Calculated properties

SCAN predicts that a nanosheet of aluminum gallium telluride (Al3GaTe4) has an ionization energy of 5.06 eV.
PBEsol gives a (10-10)-oriented slab of GaAs (gallium monoarsenide) (~10 Å thick, outermost As replaced by P) an ionization energy of 5.22 eV.
PBEsol+D3(BJ) predicts that a (010) slab of mercury zinc sulfide (HgZn3S4) (space group #8) (3.9 Å thick film) has an ionization energy of 6.19 eV.
PBEsol gives a (10-10) slab of Li3N (trilithium nitride) (space group #191) (9.4 Å thick film) an ionization energy of 2.86 eV.
PBE gives a (110) slab of behierite (BTaO4) (6.6 Å thick film) an ionization energy of 8.06 eV.
RPBE predicts that the (11-20) surface of Ga2AlN3 (space group P3m1) (8.0 Å film) has an ionization energy of 5.43 eV.
Experimentally, MoTe2 (P63/mmc) has an ionisation energy of 4.9 eV ((0001) face, photoemission). r2SCAN gives a sheet of 2H-MoTe2 (space group P63/mmc) (4 layers) an ionization energy of 4.93 eV.
HSE06@PBE predicts that a (010) slab of magnesium cadmium mercury telluride (Mg2CdHgTe4) (space group #8) (4.7 Å thick film) has an ionization energy of 6.04 eV.
HSE06 predicts that a nanosheet of titanium tin sulfide (TiSnS4) has an ionization energy of 7.00 eV.
vdW-DF-C09 gives a (110)-oriented slab of GaP (gallium monophosphide) (~8 Å thick, outermost P replaced by Sb) an ionization energy of 3.98 eV.
When KF (Fm-3m) is measured, the ionisation energy is 10.44 eV (photoelectric threshold). PBE+D4 predicts that the (001) surface of KF (space group Fm-3m) (8.1 Å film) has an ionization energy of 5.93 eV.
HSE06@PBE predicts that a (11-20)-oriented slab of gallium aluminum arsenide (Ga2AlAs3) (t_film ≈ 8 Å, surface ∥ parent {110}_cubic) has an ionization energy of 5.51 eV.
When CdSe (wurtzite, P63mc) is measured, the ionisation energy is 6.62 eV (photothreshold). PBE+D3(BJ) predicts that wurtzite cadmium(II) selenide(10-10) (14.9 Å thick film) has an ionization energy of 5.73 eV.
LDA predicts that Ge4S3Se5(100) (space group #5) (15.3 Å thick film) has an ionization energy of 5.83 eV.
PBE predicts that a (010) slab of yttrium scandium nitride (YScN2) (space group #12) (5.0 Å thick film) has an ionization energy of 3.12 eV.
r2SCAN predicts that ilmenite sodium metaantimonate(11-20) (space group #148) (5.3 Å thick film) (remark: doubtful: the cells may differ in a second way, such as a distortion that only some of them made, so their differences needn't come from the stated change) has an ionization energy of 7.04 eV.
r²SCAN+D3(BJ) gives a sheet of LaI3 (space group R-3) (1 layer) an ionization energy of 7.15 eV.
LDA gives the (11-20) surface of MnZnSe2 (space group P3m1) (4.0 Å film) an ionization energy of 5.27 eV.
HSE06+D3(BJ) predicts that a sheet of Sb4S3Se3 (space group Pm) (1 layer) (remark: doubtful) has an ionization energy of 5.83 eV.
PBEsol predicts that LaSO(110) (space group #64) (8.0 Å thick film) has an ionization energy of 3.65 eV.
PBE0@PBE gives Cd2SeTe(11-20) (space group #156) (4.5 Å thick film) an ionization energy of 6.63 eV.
LDA gives the (11-20) surface of InGaAlAs3 (space group P3m1) (6.2 Å film) an ionization energy of 5.31 eV.
PW91 gives chalcopyrite cadmium germanium diarsenide(110) (8.4 Å thick film) an ionization energy of 4.93 eV.
PBEsol+D3(BJ)-ATM predicts that the (11-20) surface of GaAl4PAs4 (space group R3m) (4.0 Å film) has an ionization energy of 5.58 eV.
When WS2 (R3m) is measured, the ionisation energy is 5.74 eV (film, 1 layer). LDA predicts that a nanosheet of 3R-tungsten(IV) sulfide (2-layer stack) (remark: doubtful) has an ionization energy of 5.26 eV.
r²SCAN+D3(BJ)-ATM gives a (001) slab of LiNbO3 (lithium metaniobate) (space group #15) (14.7 Å thick film) an ionization energy of 6.46 eV.
PBE predicts that Zn2Ca2S3Se(11-20) (space group #156) (10.4 Å thick film) has an ionization energy of 5.04 eV.
PBEsol predicts that LiBGeO4(100) (space group #82) (9.0 Å thick film) has an ionization energy of 7.19 eV.
HSE06 predicts that rock salt lead monoselenide(110) (space group #225) (8.8 Å thick film) has an ionization energy of 5.13 eV.
MS2 predicts that AlBNP(11-20) (space group #156) (7.9 Å thick film) has an ionization energy of 5.35 eV.
HSE06@PBE predicts that a (11-20) slab of CsNbF6 (cesium hexafluoroniobate(V)) (space group #148) (12.0 Å thick film) has an ionization energy of 11.22 eV.
rSCAN gives a (11-20) slab of gallium aluminum nitride (GaAlN2) (space group #166) (7.3 Å thick film) an ionization energy of 4.83 eV.